At the LDA level, Sn2GeSi3C6 (space group P-62m) shows a calculated energy gap of 0.81 eV.

At the PBEsol0 level, La4Pt4BiSb3 (space group P-43m) shows a calculated energy gap of 1.43 eV.

According to r²SCAN, Ag3NbS4 (space group P-43m) has a calculated energy gap of 1.87 eV.

According to PBE, the (001) facet of rock-salt VC (14.6 Å thick) has a calculated energy gap of 0.00 eV. Experimentally, bulk VC (NaCl type, Fm-3m) has a band gap of 0 eV (a metal, no gap).

According to HSE06@PBE, ordered Na0.5Li0.5S (space group C2/m) has a calculated energy gap of 2.48 eV.

According to RPBE+D3, Li2Sn5 (space group P4/mbm) has a calculated energy gap of 0.00 eV.

At the PBE level, a thin film exposing the (11-20) face of GaSb (about 8 Å thick, with arsenic in place of the outermost antimony) shows a calculated energy gap of 1.23 eV.

At the PBE level, the (11-20) facet of NaSnP (space group P63mc) (3.8 Å thick) shows a calculated energy gap of 0.69 eV. Measurements on bulk NaSnP (P63mc) find a band gap of 0.95 eV (powder, diffuse reflectance).

According to LDA (VWN), HfSSe (space group P3m1) has a calculated energy gap of 0.40 eV.

According to PBE, Ga5N2P2As (space group R3m) has a calculated energy gap of 0.00 eV.

According to r²SCAN, ordered Sn0.25Ge0.625Si0.125 (space group Pm) has a calculated energy gap of 0.00 eV.

According to PBE, InCu3O2 (space group P2) has a calculated energy gap of 0.00 eV.

According to HSE06@PBE, In2O3 (space group C2/m) has a calculated energy gap of 2.46 eV. In experiments on In2O3 (Ia-3), the optical gap is 3.7 eV.

According to HSE06@PBE, the (10-10) facet of MgLiP (space group P-62m) (22.7 Å thick) has a calculated energy gap of 1.06 eV. In experiments on bulk MgLiP (cubic MgAgAs type (C1b, half-Heusler), F-43m), the band gap is 2.3 eV (powder, 300 K, UV-Vis diffuse reflectance).

At the PBEsol level, the (001) facet of NaCl-type LaAs (15.5 Å thick) shows a calculated energy gap of 0.00 eV.

At the PBEsol level, YInGa4Sc2N8 (space group I-4m2) shows a calculated energy gap of 1.46 eV.

At the HSE06 level, ZrPtGe (space group F-43m) shows a calculated energy gap of 1.63 eV.

At the PBE+D3(BJ) level, Li2CuAgGa4S8 (space group Amm2) shows a calculated energy gap of 1.23 eV.

At the rev-vdW-DF2 level, a sheet of AgAlCl4 (space group C2/m) (4 layers) shows a calculated energy gap of 2.84 eV.

At the HSE06 level, the (11-20) surface of KO3Br (space group R3m) (18.1 Å film) shows a calculated energy gap of 5.58 eV.

According to PBEsol+D3(BJ), Se (space group C2) (remark: doubtful: it relaxed to a cell whose proportions differ from the given one's by over 8%) has a calculated energy gap of 0.14 eV. Experiment gives Se (hexagonal selenium, P3121) a band gap of 1.8 eV (quoted experimental value).

At the r²SCAN level, the (100) facet of CaZnBiF (space group P4/nmm) (6.3 Å thick) shows a calculated energy gap of 0.00 eV.

According to PBE, the (100) facet of Zr2Ti2NbN5 (space group C2/m) (13.6 Å thick) has a calculated energy gap of 0.00 eV.

At the HSE06@PBE level, the (100) facet of Li2PbGeS4 (space group I-42m) (16.2 Å thick) shows a calculated energy gap of 2.73 eV. In the lab, bulk Li2PbGeS4 (tetragonal, I-42m) shows a band gap of 2.41 eV.